With HSE06@PBE, we obtain for ordered Ga$_{0.5}$Al$_{0.5}$N (P4/mmm) a calculated lowest direct bandgap of 3.448 eV.
Calculations on Mg$_{2}$N$_{2}$Sr (P$\bar{3}$m1) with HSE06@PBE yield a calculated lowest direct bandgap of 2.965 eV.
Experiment gives ClKO3 (P21/m) a band gap of 8.0 eV (reflection and photoemission yield spectra). With revPBE, we obtain for ClKO$_{3}$ phase II (remark: doubtful: it relaxed to a cell whose proportions differ from the given one's by over 8%) a calculated lowest direct bandgap of 5.116 eV.
When BN (hexagonal (h-BN), P63/mmc) is measured, the smallest direct gap is 6.4 eV (film, 300 K, photocurrent spectroscopy). Calculations on w-BN (P6$_{3}$mc) with PBEsol yield a calculated lowest direct bandgap of 8.210 eV.
With TPSS, we obtain for Au$_{2}$S (Pn$\bar{3}$m) (-1% biaxial strain in the (001) plane) a calculated lowest direct bandgap of 2.020 eV.
In experiments on FLi (Fm-3m), the band gap is 14.2 eV (bulk). Calculations on FLi with HSE06@PBE yield a calculated lowest direct bandgap of 11.43 eV.
With HSE06, we obtain for antifluorite Li$_{2}$Te (Fm$\bar{3}$m) (+2.4% uniaxial strain along [111]) a calculated lowest direct bandgap of 3.812 eV.
Measurements on unstrained CdSe (zincblende, F-43m) find a band gap of 1.7 eV (300 K). With PBEsol, we obtain for zinc-blende CdSe (F$\bar{4}$3m) (+2.4% biaxial strain in the (111) plane) a calculated lowest direct bandgap of 0.334 eV.
With HSE06@PBE, we obtain for AuCs (Pm$\bar{3}$m) (+0.8% biaxial strain in the (110) plane) a calculated lowest direct bandgap of 1.514 eV.
In experiments on unstrained O2Si (P42/mnm), the optical gap is 8.75 eV (single crystal, 290 K, optical absorption threshold). With HSE06@PBE, we obtain for beta-cristobalite O$_{2}$Si (I$\bar{4}$2d) (-1.5% biaxial strain in the (110) plane) a calculated lowest direct bandgap of 7.838 eV.
Calculations on brucite (H$_{2}$MgO$_{2}$) with r²SCAN+D3(BJ) yield a calculated lowest direct bandgap of 5.333 eV.
Experimentally, OZn (zinc blende, F-43m) at ambient pressure has a band gap of 3.27 eV. With HSE06@PBE, we obtain for OZn (F$\bar{4}$3m) (at 12 GPa) a calculated lowest direct bandgap of 2.631 eV.
Calculations on CNNaO (R3m) (at 7.5 GPa) with LDA yield a calculated lowest direct bandgap of 4.638 eV.
With r²SCAN, we obtain for magnesite (CMgO$_{3}$) (R$\bar{3}$c) a calculated lowest direct bandgap of 6.310 eV.
Experiment gives LaGaO3 (Pnma) a band gap of 4.4 eV. Calculations on rhombohedral LaGaO3 (R-3c) with PBEsol yield a calculated lowest direct bandgap of 3.828 eV.
With HSE06@PBE, we obtain for ordered Ge$_{0.5}$Si$_{0.5}$C (P$\bar{6}$m2) a calculated lowest direct bandgap of 2.308 eV.